DFT results

crystal, space group, system, functional, remark, energy of formation [eV/atom], expt.
YSc5N6, "C2/m, monoclinic", -, GGA-PBE, -, -1.85, -
Co2Cu3, "Immm, orthorhombic", -, PET-OMat-S (machine-learned potential), -, 0.16, -
SbAsTa2O8, "P1, triclinic", -, MACE-MPA-0 (machine-learned potential), -, -2.31, -
ordered InTe0.25Se0.25S0.5, "Cm, monoclinic", -, r²SCAN+D3(BJ), -, -0.64, -
α-germanium(II) selenide, "Pnma, orthorhombic", -, DFT-LDA, doubtful: it includes the strain energy of another functional's geometry, -0.21, "formation enthalpy -50.3 kJ/mol (298.15 K, fluorine combustion calorimetry)"
ordered As2Se1.5S1.5, -, 2D sheet, r²SCAN, doubtful: it includes the strain energy of another functional's geometry, -0.13, -
Ga2NAs, R3m, -, PET-MAD-S 1.6 (machine-learned potential), -, -0.17, -
ordered Ga0.5Al0.5As0.5Sb0.5, "P3m1, trigonal", -, SevenNet-0 (machine-learned potential), -, -0.26, -
Ba2BiSbO4Cl2, "Amm2, orthorhombic", -, WC, -, -2.10, -
ordered Mg0.25Cd0.5Hg0.25Se, "Cm, monoclinic", -, PET-MAD-S 1.6 (machine-learned potential), -, -0.81, -
Ba2Ca2Li3MgZn4, Pm, -, SevenNet-0 (machine-learned potential), -, -0.15, -
GeBi2Te4, "R-3m, rhombohedral", -, DFT-LDA, -, -0.19, formation enthalpy -114 kJ/mol
In2CS, "R3m, rhombohedral", -, GGA-PBE, -, 0.24, -
BaSr2Zr3O9, "P-3m1, trigonal", -, AM05, doubtful: it includes the strain energy of another functional's geometry, -3.23, -
B20 PtGa, -, -, vdW-DF, doubtful: it includes the strain energy of another functional's geometry, -0.48, "formation enthalpy -114.6 kJ/mol (298 K, direct synthesis calorimetry)"
wurtzite AlAs, P63mc, -, GGA-PBE, -, -0.48, AlAs (F-43m): formation enthalpy -0.603 eV/atom (298 K)